First-principles data

crystal & symmetry & case & method & remark & result & expt. \\
\hline
Tm3Sb & P42/n & wavelength: 633, thickness: 10 & PBEsol & - & minimum ħω_p over polarizations 1.17 eV; ratio of the two largest principal plasma energies (smaller/larger) 0.56; reflectance R at λ = 633 nm 49 %; Q_LSP (−ε′/ε″) at 633 nm 0.095; lightness in CIE L*a*b* colour space 73; a* (+ red, − green) 2 & - \\
chalcopyrite ZnSnAs2 & I-42d & temperature: 300 & r²SCAN & - & largest principal value of the r2SCAN BTE lattice thermal conductivity tensor at 300 K 18.09 W m-1 K-1; isotropic average of the lattice thermal conductivity tensor at 300 K without isotopic disorder (phonon Boltzmann equation, r2SCAN meta-GGA) 17.79 W m-1 K-1; proportion of heat-carrying phonon scattering due to four-phonon interactions in an r2SCAN BTE calculation at 300 K 10.6 %; phonon MFP at 50% of cumulative κ_L at 300 K from the Boltzmann transport equation with r2SCAN 240.2 nm; BTE-calculated LTC along the a axis at 300 K using r2SCAN 16.99 W m-1 K-1; BTE-calculated b-direction phonon thermal conductivity κ_ph at 300 K in r2SCAN 16.99 W m-1 K-1 & thermal conductivity 15 W/(m K) (chalcopyrite, 300 K) \\
TiGeO4 & Cmmm & - & r²SCAN & - & largest principal value of the r2SCAN BTE lattice thermal conductivity tensor at 300 K 27.50 W m-1 K-1 & - \\
TiV2N & P4/nmm & - & r²SCAN & - & bulk elastic modulus 200 GPa & - \\
BaZnSbF & P4/nmm & - & HSE06 & - & computed smallest valence-to-conduction band separation at the same k-point 0.11 eV & - \\
ScHfRh2 & I4/mmm & spin-orbit: if heavy & Eliashberg theory (on r2SCAN's linear response, with PBEsol's spin-orbit correction) & - & ξ_clean (r²SCAN, incl. spin-orbit coupling correction, if any) 508 nm; spread of the SC gap Δ(k) over the FS (r2SCAN, incl. any SOC correction) 98 %; r2SCAN λ⟨ω²⟩ with spin-orbit correction where applied 114 meV² & - \\
ScSbS3 & P21/m & - & r2SCAN+rVV10 & - & lowest zone-centre optical mode frequency 60 cm⁻¹; wavenumber of the highest vibrational mode at the Brillouin zone center with TO–LO splitting 356 cm⁻¹; mean infrared-active phonon frequency 170 cm⁻¹ & - \\
Cu2ZnSiSe2S2 (10-1) surface & Pc & - & r²SCAN & - & surface energy per unit area 0.48 J m⁻² & - \\
Hf5Si3 & P63/mcm & - & the Boltzmann equation for a metal (on r2SCAN's electron-phonon coupling, with PBEsol's spin-orbit correction) & - & electron λ_mfp (300 K, r2SCAN, any SOC correction applied) 6.1 nm; ρ_ph(300 K) 41.33 micro-ohm cm; electrical resistivity of a square nanowire 8 nm wide at 300 K (r2SCAN, with any SOC correction) 37.1 micro-ohm cm; Drude relaxation time at 300 K (r2SCAN, with any spin-orbit correction) 14.4 fs; r2SCAN electrical resistivity anisotropy ratio (max/min, including any SOC correction) 2.00; ρ_ph(300 K) along the best-conducting direction (r2SCAN, SOC-corrected where applicable) 27.56 micro-ohm cm & - \\
PbMn4O8 & C2/m & - & HSE06 & - & frequency of the highest optical mode at Γ calculated with the HSE06 hybrid functional, neglecting LO–TO splitting 650 cm⁻¹; band strength A of the most intense infrared absorption with the HSE06 hybrid functional 4352 km/mol per formula unit; total IR intensity per unit volume (HSE06) 67.47 km/mol per Å³; fraction of the total IR intensity in the strongest line (HSE06) 35 %; position of the strongest IR peak (HSE06) 399 cm⁻¹ & - \\
NaTa3O8 & P21/c & temperature: 300, mass of: Na, mass: 6.9 & Boltzmann equation in r2SCAN, with Na's mass set to 6.9 & - & orientation-averaged phonon thermal conductivity at 300 K from the Boltzmann transport equation using r²SCAN and a modified mass for one element 3.92 W m-1 K-1; maximum directional κ_L at 300 K from the r2SCAN phonon Boltzmann transport equation with one element's mass modified 5.40 W m-1 K-1; minimum over directions of the lattice thermal conductivity κ_l at 300 K from r2SCAN Boltzmann transport with mass substitution on one element 2.82 W m-1 K-1; lattice thermal conductivity anisotropy κ_max/κ_min at 300 K with one element's mass changed (BTE, r2SCAN) 1.92; κ_lat (avg., isotopically pure, 300 K, r2SCAN-BTE, mass of one element modified) 3.93 W m-1 K-1; mean relative phonon linewidth at 300 K (BTE, r2SCAN, one element's mass changed) 1.91 % & - \\
In2SnS & I-42d & - & r2SCAN+rVV10 & without scattering by electrons & BTE-calculated LTC along the a axis at 300 K using r2SCAN 4.41 W m-1 K-1; BTE-calculated b-direction phonon thermal conductivity κ_ph at 300 K in r2SCAN 4.41 W m-1 K-1; r2SCAN BTE lattice thermal conductivity along c at 300 K 4.13 W m-1 K-1; isotropic average of the lattice thermal conductivity tensor at 300 K without isotopic disorder (phonon Boltzmann equation, r2SCAN meta-GGA) 4.35 W m-1 K-1; largest principal value of the r2SCAN BTE lattice thermal conductivity tensor at 300 K 4.41 W m-1 K-1 & - \\
sulvanite-type Cu3VTe4 & P-43m & temperature: 300, mass of: V, mass: 181.0 & Boltzmann equation in the hybrid HSE06, with V's mass set to 181 & - & direction-averaged lattice thermal conductivity κ_lat at 300 K from the HSE06 phonon BTE with one element's atomic mass altered 4.46 W m-1 K-1; largest eigenvalue of the κ_l tensor at 300 K (Peierls–Boltzmann equation, HSE06, mass of one species rescaled) 4.46 W m-1 K-1; lowest directional κ_L at 300 K from the HSE06 phonon Boltzmann transport equation with one element's mass modified 4.46 W m-1 K-1; lattice thermal conductivity anisotropy ratio κ_max/κ_min at 300 K (BTE, HSE06, one element's mass changed) 1.00; average isotopically pure lattice thermal conductivity at 300 K (BTE, HSE06, atomic mass of one element changed) 4.50 W m-1 K-1; HSE06-BTE average phonon linewidth normalized by frequency at 300 K with mass substitution on one element 1.40 % & - \\
cubic perovskite SrVO3 & - & - & r²SCAN & - & width of the transparency window above the lowest plasmon 1.36 eV; width of the photon-energy interval showing hyperbolic behaviour 0.00 eV; chroma √(a*² + b*²) 17; lightness in CIE L*a*b* colour space 45; a* (+ red, − green) 0.00; b* value -17 & - \\
Cr3SiB4 & Pmmm & - & r²SCAN & - & bulk elastic modulus 273 GPa & - \\
Cs2Zn3SnP4 & Cm & - & HSE06 & - & computed band gap E_g 0.82 eV & - \\
ZrSiO4 & I41/amd & - & r²SCAN & - & formation energy -3.43 eV per atom & formation enthalpy -2034 kJ/mol, or -3.514 eV per atom \\
TlHfSe2 & R-3m & - & G0W0@r2SCAN & - & G0W0/r2SCAN relative band narrowing at E_F -1 %; occupied quasiparticle bandwidth from one-shot GW on r2SCAN 0.87 eV; G0W0 quasiparticle weight at the Fermi level (r2SCAN starting point) 0.689 & - \\
CCTO (CaCu3Ti4O12) & - & - & r²SCAN & - & net spin moment 0.00 μB per atom & - \\
Be2GeSiP4 & I-4 & - & Meep, on r2SCAN with the gap of HSE06 & - & extinction ratio of the wire grid at 193 nm 24.7 dB; wire-grid transmission for the passed polarisation at 193 nm 40 % & - \\
Y2InN & P63/mmc & - & r²SCAN & - & rms group velocity of electrons at the Fermi energy 4.92 10⁵ m/s; plasma frequency along the a axis 4.70 eV; plasma frequency along the b axis 4.70 eV; intraband plasma frequency for c-axis polarisation 2.05 eV & - \\
orthorhombic MgGeN2 & - & - & r²SCAN & - & fully quasi-harmonic mean linear thermal expansivity at T = 300 K computed with r2SCAN 4.3 ×10⁻⁶ K⁻¹; r²SCAN fraction of the positive part of CTE(300 K) compensated by modes with γ_i < 0 4 % & - \\
Ti2NiSi2 & C2/m & - & r²SCAN & - & net spin moment 0.00 μB per atom & - \\
Sr3Cu4Zn4 & Immm & - & r²SCAN & - & density 5.77 g/cm3; decomposition energy (negative if stable) 83 meV per atom; atomization energy per atom 2.54 eV per atom; electronic DOS g(E_F) 0.45 per eV per atom & - \\
NaLi6Cu6 & Immm & - & r2SCAN+rVV10 & - & formation energy 0.03 eV per atom & - \\
perovskite BaSnO3 & - & - & QSGW with the vertex & - & fundamental gap from vertex-corrected quasiparticle self-consistent GW 3.85 eV; minimum direct band gap from QSGW with vertex corrections 4.24 eV & band gap 3.1 eV (perovskite), smallest direct gap 3.1 eV (cubic perovskite, single crystal, optical transmission) \\
Cu3NbTe2S2 & Cmm2 & - & r2SCAN+rVV10 & - & bulk elastic modulus 43 GPa & - \\
wurtzite ZnTe & P63mc & - & a photodiode's simulation (drift-diffusion, with HSE06's gap and AMSET on r2SCAN's bands) & - & photodiode 3 dB bandwidth 42.49 GHz; bandwidth-efficiency product 35.33 GHz; saturation current density J_sat 12025.4 A/cm² & - \\
Sc6O & P-31m & - & r²SCAN & - & density 3.24 g/cm3; decomposition energy (negative if stable) 17 meV per atom; atomization energy per atom 4.76 eV per atom; electronic DOS g(E_F) 0.78 per eV per atom & - \\
Y6Tl2N & Fm-3m & - & r²SCAN & - & net spin moment 0.00 μB per atom & - \\
Hg3SeS2 & Fdd2 & - & r2SCAN+rVV10 & - & density 7.73 g/cm3; decomposition energy (negative if stable) 39 meV per atom; atomization energy per atom 2.05 eV per atom & - \\
ZnAl2Te4 & I-4 & temperature: 300, grain: 20 & PBEsol & - & largest eigenvalue of the κ_l tensor at 300 K (Peierls–Boltzmann equation, DFT-PBEsol) 4.71 W m-1 K-1; average lattice thermal conductivity of the isotopically pure crystal at 300 K (BTE, PBEsol) 4.68 W m-1 K-1; four-phonon scattering fraction for heat-carrying phonons at 300 K (BTE, PBEsol) 9.0 %; PBEsol BTE phonon MFP at 50% thermal conductivity accumulation at 300 K 70.5 nm; a-axis lattice thermal conductivity at 300 K (BTE, PBEsol) 4.50 W m-1 K-1; κ_ph,b (300 K, PBEsol BTE) 4.50 W m-1 K-1 & - \\